crystal; space group; case; theory; result; measured
Fe2CoNi; P2/m; -; DFT-PBE; magnetization M 1.94 μB per atom; -
Ge2C3; R-3m; at the lattice parameters of Si2C3; rev-vdW-DF2; electronic DOS in a window of about ±0.2 eV centered on the Fermi energy 0.152 states/eV per atom; -
GeBiSbTe4; I-4m2; -; PET-OMAD-S (machine-learned potential); volume 31.3 Å³ per atom; -
CsCl-type TmCd; Pm-3m; -; PET-OMat-S (machine-learned potential); volume 25.3 Å³ per atom; volume 24.21 Å³/atom (diffraction)
zinc-blende GaN; F-43m; +3% biaxial strain in the (001) plane; GW (G₀W₀@LDA); calculated direct band gap 2.630 eV; unstrained GaN (cubic, F-43m): band gap 3.3 eV
TaWMoN3; P3m1; (0001)-plane biaxial strain: -1%; DFT-PBE; "lattice constant a 2.878 angstrom; cell parameter along the c axis 8.692 angstrom; mass per unit volume 13.39 g/cm^3; ⟨d_NN⟩ 2.189 angstrom; shortest bond length from Mo to its first coordination sphere 2.216 angstrom; largest Mo–ligand distance in the first coordination shell 2.228 angstrom"; -
ordered W0.5Mo0.5O3; Cmcm; (001)-plane biaxial strain: -1.5%; DFT-PBEsol; "lattice constant a 7.398 angstrom; b lattice parameter 7.824 angstrom; cell parameter along the c axis 7.510 angstrom; mass per unit volume 5.742 g/cm^3; largest Mo–ligand distance in the first coordination shell 1.905 angstrom; strain along the (001) plane normal 0.559 %"; -
NaFe3F10; I-42m; -; DFT (r2SCAN); largest local spin magnetic moment μ_spin 4.280 μ_B; -